compound	space group	system	theory	remark	result	measured
Pb₃ZrTi₂O₉	P4/mmm	-	PBEsol	-	V/N 12.8 Å³ per atom	-
TiAs	Fm-3m	-3% biaxial strain in the (001) plane	optB88-vdW	-	lowest zone-center optical phonon frequency (negative if imaginary) 233.1 cm⁻¹	-
ZrTi₂N₃	Immm	-0.5% biaxial strain in the (010) plane	PET-OMat-S (machine-learned potential)	-	strain-induced change in total energy 0.787 meV atom⁻¹; avg. in-plane stress (+ = tension) -2.458 GPa	-
Ga₃Al₃N₅P	Cm	+1.5% biaxial strain in the (001) plane	PBEsol	-	average DOS within approximately ±0.4 eV of the Fermi level 0.017 states/eV per atom; strain-induced change in total energy 4.707 meV atom⁻¹; avg. in-plane stress (+ = tension) 4.132 GPa	-
ScAlN2	C2/m	+2% biaxial strain in the (001) plane	CHGNet 0.3.0 (machine-learned potential)	-	strain-induced change in total energy 8.169 meV atom⁻¹; avg. in-plane stress (+ = tension) 6.297 GPa	-
Ge₂As₂Te₅	P-3m1	-1.6% biaxial strain in the (0001) plane	rev-vdW-DF2	-	V/N 27.2 Å³ per atom	-
AlB2-type TiB₂	P6/mmm	-	r²SCAN	-	V/N 8.5 Å³ per atom	volume 8.55 Å³/atom (diffraction)
ordered Zr₀.₅Ti₀.₅N	P4/mmm	-	PBE	-	V/N 11.0 Å³ per atom	-
zinc-blende AlAs	F-43m	-	GFN1-xTB (tight binding)	-	V/N 21.7 Å³ per atom	volume 22.67 Å³/atom (diffraction)
tetragonal PbTiO₃	-	-	PBE+rVV10L	doubtful: it relaxed to a cell whose proportions differ from the given one's by over 8%	V/N 13.2 Å³ per atom	volume 12.68 Å³/atom (298 K, diffraction)
GaAl2P3	I-4m2	-1% biaxial strain in the (100) plane	LDA	-	V/N 19.8 Å³ per atom	-
cubic perovskite PbHfO₃	-	-	r²SCAN	without LO-TO splitting	top zone-centre optical mode 569 cm⁻¹	-
ordered SnS₀.₅Se₀.₅	Amm2	-1% biaxial strain in the (001) plane	LDA	-	strain-induced change in total energy 2.071 meV atom⁻¹; avg. in-plane stress (+ = tension) -1.351 GPa	-
Ba₃Al₂Si₂	Immm	+0.5% biaxial strain in the (001) plane	PET-OMAD-S (machine-learned potential)	-	strain-induced change in total energy 0.371 meV atom⁻¹; avg. in-plane stress (+ = tension) 0.375 GPa	-
ordered Sn₀.₅Ge₀.₅O₂	Cmmm	+2% biaxial strain in the (001) plane, other dimensions held	PBEsol+D3(BJ)	-	lowest zone-center optical phonon frequency (negative if imaginary) 68.38 cm⁻¹	-
WO₂Se	P4/mmm	-	PET-OMat-S (machine-learned potential)	-	single-crystal elastic constant C44 46.99 GPa	-
MoVP₂F₂	P-6m2	-	LAK	-	average DOS within approximately ±0.2 eV of the Fermi level 0.689 states/eV per atom; degree of spin polarisation around EF 44.58 %; highest spin moment of any atom 0.467 μB	-
Sr₂MgGe₂O₇	P-42₁m	+1% uniaxial strain along [001]	r²SCAN	-	avg. transverse strain εT -0.249 %	-
orthorhombic RuB₂	-	+2.4% biaxial strain in the (001) plane, other dimensions held	PBEsol	-	average DOS within approximately ±0.2 eV of the Fermi level 0.217 states/eV per atom; strain-induced change in total energy 21.06 meV atom⁻¹; avg. in-plane stress (+ = tension) 15.09 GPa	-
Ni₅Cu₃Al₄	P3m1	at 5 GPa	PBEsol	-	(V − V0)/V0 -2.686 %	-
MgCrO4	Cmcm	-2% uniaxial strain along [001]	PBEsol	-	average electron effective mass 2.75 mₑ	-
TiRuIr₂O₈	Pmmm	+2% biaxial strain in the (001) plane, other dimensions held	PBE	-	computed energy gap 0.00 eV	-
CrTaC2	R-3m	-	PBE	-	formation energy -0.24 eV/atom	-
HfTaNbC₃	P3m1	on the lattice of VTaNbC3	MS2	-	average DOS within approximately ±0.2 eV of the Fermi level 0.242 states/eV per atom	-